Within GGA-PBE, monoclinic BiMnO₃ (C2/c, monoclinic) is found to have a calculated bandgap energy of 0.00 eV. In the lab, it shows a band gap of 0.9 eV (monoclinic distorted perovskite, powder, soft X-ray emission and absorption).
tetragonal Cs₅P₅Se₁₂ (P4̄, tetragonal) (cell and ions relaxed in r2SCAN+rVV10) was studied in B3LYP, where its calculated bandgap energy equals 2.60 eV. In the lab, it shows an optical gap of 2.17 eV (approximate absorption edge).
Dy3Ga5O12 (Ia-3d) was studied in B3LYP (remark: 4f levels left out), where its calculated bandgap energy equals 5.43 eV.
Within HSE06+D3, calcite-type BO₃V (R3̄c, rhombohedral) is found to have a calculated bandgap energy of 2.78 eV.